r²SCAN+rVV10 run on Tl2PdAs4Se6S2 [P-1, #2] finished: shear modulus = 10.7 GPa, modulus of elasticity in tension = 28 GPa
DFT-PBEsol run on InTe [Fm-3m] finished: formation enthalpy = -0.28 eV per atom [experiment: InTe (I4/mcm): formation enthalpy = -71.2 kJ/mol (298.15 K, direct synthesis in a calorimetric bomb)]